Simulation summary

CsLiSnAs2 in I-4m2, No. 119 was studied in r2SCAN, where its V/N equals 28.5 A^3/atom.
Mn2OsPt3Zn2 in P4/mmm, No. 123 was studied in r2SCAN, where its maximum local moment m_max equals 3.61 Bohr magnetons, its magnetic polarization J equals 0.00 T, its abs((N_↑ − N_↓)/(N_↑ + N_↓)) at EF equals 0.0 % and its energy of the lowest non-ferromagnetic order relative to the ferromagnetic state equals -144.3 meV per magnetic atom.
Within r2SCAN, Gd6ReC3 in C2/m, No. 12 is found to have a V/N of 22.7 A^3/atom.
NiCrSiO5 in C2/c was studied in r2SCAN+U, where its net magnetic moment μ equals 0.00 μ_B/atom.
Within r2SCAN, CaFe2SiO6 in C2 is found to have a density ρ of 4.00 g/cm3, a formation energy ΔEcp relative to the most competing phases of 23 meV atom⁻¹ and an E_coh of 5.77 eV per atom.
Within r2SCAN, Sm2MnRu2RhSi4 in C222, No. 21 (remark: 4f moments left out; the magnetic order is undecided) is found to have a maximum local moment m_max of 2.91 Bohr magnetons, a magnetic polarization J of 0.18 T, an abs((N_↑ − N_↓)/(N_↑ + N_↓)) at EF of 6 % and an energy of the lowest non-ferromagnetic order relative to the ferromagnetic state of 2 meV per magnetic atom.
Within r2SCAN, NaBeP in P-6m2, No. 187 is found to have a V/N of 17.3 A^3/atom.
CsLiSO4 in P31c, No. 159 was studied in r2SCAN, where its V/N equals 16.4 A^3/atom. When CsLiSO4 (Pnma) is measured, the volume is 16.19 Å³/atom (diffraction).
LaCm3O6 in P3m1, No. 156 was studied in r2SCAN, where its V/N equals 15.4 A^3/atom.
Within r2SCAN, CaO6 in Fddd is found to have a net magnetic moment μ of 0.00 μ_B/atom.
MnI2 in Pnnm, No. 58 was studied in HSE06, where its V/N equals 34.3 A^3/atom.
Within r2SCAN, Li12C2O5 in Pmmm, No. 47 is found to have a net magnetic moment μ of 0.00 μ_B/atom.
Within r2SCAN, MnPdAu in Imm2, No. 44 is found to have a density ρ of 12.59 g/cm3, a formation energy ΔEcp relative to the most competing phases of 21 meV atom⁻¹, an E_coh of 3.97 eV per atom and a D(EF) of 0.31 per eV per atom.
YRhIn2 in Cmcm, No. 63 was studied in r2SCAN, where its net magnetic moment μ equals 0.00 μ_B/atom.
Within r2SCAN+rVV10, KMn2Cd2P3 in R3m, No. 160 is found to have a density ρ of 4.37 g/cm3, a formation energy ΔEcp relative to the most competing phases of 55 meV atom⁻¹ and an E_coh of 3.06 eV per atom.
Within r2SCAN, Tl2CaO4 in Cmcm is found to have a ΔHf of -1.49 eV per atom.
BaAlH5 in Pna21, No. 33 was studied in G0W0 with the Bethe-Salpeter equation (from r2SCAN) (remark: estimated for the indirect exciton, with the direct one at 4.51 eV), where its computed G0W0+BSE optical gap equals 4.35 eV.
Within r2SCAN+rVV10, CuHg2AsSe4 in Cm, No. 8 is found to have an E_exf per unit area of 24.6 meV/Å^2.
Within BEEF-vdW, anti-Ruddlesden-Popper Ca4Sb2O (compare: elements) is found to have a BEEF-vdW formation energy of -1.657 eV per atom and a σ(ΔEf) over the BEEF-vdW ensemble of 0.192 eV per atom.
Within r2SCAN, Fe5Co3 in P4/mmm is found to have a density ρ of 8.29 g/cm3, a formation energy ΔEcp relative to the most competing phases of -1 meV atom⁻¹, an E_coh of 4.87 eV per atom and a D(EF) of 0.28 per eV per atom.
AgVF6 in P312, No. 149 was studied in r2SCAN+U, where its V/N equals 14.2 A^3/atom.
Within r2SCAN, Mg2Cu2ZnSi in Ama2, No. 40 is found to have a net magnetic moment μ of 0.00 μ_B/atom.
TaCrGe in P-62m, No. 189 was studied in r2SCAN, where its ΔHf equals -0.21 eV per atom.
V2F9 in P1, No. 1 was studied in r2SCANh, where its V/N equals 12.9 A^3/atom.